At the LAK level, rhombohedral lithium tantalum niobium oxide Li<sub>2</sub>TaNbO<sub>6</sub> (R3, rhombohedral) (under biaxial strain of -2.25% in the (11-20) plane) shows an electron effective mass m* of 1.10 m_e.
According to r2SCAN, tetragonal strontium zirconium titanium oxide Sr<sub>3</sub>ZrTi<sub>2</sub>O<sub>9</sub> (P4/mmm, tetragonal) ((110) biaxial strain, ε<sub>∥</sub> = +2%, ε<sub>⊥</sub> = 0) has an electron effective mass m* of 0.71 m_e.
At the LDA level, trigonal Mg<sub>2</sub>PI (P3m1, trigonal) shows an electron effective mass m* of 0.19 m_e.
According to PBE, cubic rubidium lead bromide (Pm-3m, cubic) (at 2 GPa) has an electron effective mass m* of 0.19 m_e.
According to optB86b-vdW, monoclinic Ba<sub>2</sub>TiOF<sub>6</sub> (Cc, monoclinic) (remark: doubtful) has an electron effective mass m* of 7.37 m_e.
According to GFN1-xTB (tight binding), monoclinic hafnium titanium oxide HfTi<sub>3</sub>O<sub>8</sub> (P2, monoclinic) (remark: doubtful) has an electron effective mass m* of 4.30 m_e.
At the PBEsol level, monoclinic hafnium zirconium titanium oxide HfZr<sub>2</sub>TiO<sub>8</sub> (Pm, monoclinic) (under biaxial strain of +3% in the (001) plane) shows an electron effective mass m* of 1.12 m_e.
According to vdW-DF-cx, MgZn5O6 (R3) has an electron effective mass m* of 0.19 m_e.
At the PBEsol level, orthorhombic strontium hafnium titanium oxide Sr<sub>2</sub>HfTiO<sub>6</sub> (Pmm2, orthorhombic) (uniaxial [010] strain of -1%) shows an electron effective mass m* of 1.51 m_e.
According to LDA, rhombohedral LiCrC<sub>2</sub>O<sub>6</sub> (R32, rhombohedral) (remark: doubtful) has an electron effective mass m* of 5.71 m_e.
According to PBE, tetragonal Mg<sub>4</sub>CBr<sub>4</sub> (I4/mmm, tetragonal) has an electron effective mass m* of 0.13 m_e.
According to PBEsol, tetragonal Ag<sub>5</sub>FCl<sub>4</sub> (I4/mmm, tetragonal) (constrained to the Ag<sub>5</sub>FBr<sub>4</sub> lattice) has an electron effective mass m* of 0.29 m_e.
At the PBE+D3(BJ) level, rhombohedral Bi<sub>2</sub>O<sub>2</sub>Se (bismuth oxyselenide) (R-3m, rhombohedral) (remark: doubtful) shows an electron effective mass m* of 0.38 m_e. Experimentally, Bi2O2Se (I4/mmm) has an electron mass of 0.37 m_e (along c).
At the PBE level, Ca4Al6O13 (I-43m) (-3% biaxial strain in the (001) plane) shows an electron effective mass m* of 0.47 m_e.
At the rSCAN level, rhombohedral Cd<sub>7</sub>S<sub>6</sub>Se (R3m, rhombohedral) (under biaxial strain of -1.5% in the (0001) plane) shows an electron effective mass m* of 0.14 m_e.
According to PBE, monoclinic HfGe<sub>4</sub>SiN<sub>8</sub> (C2/m, monoclinic) (uniaxially strained by -2.25% along [001], zero transverse strain) has an electron effective mass m* of 0.26 m_e.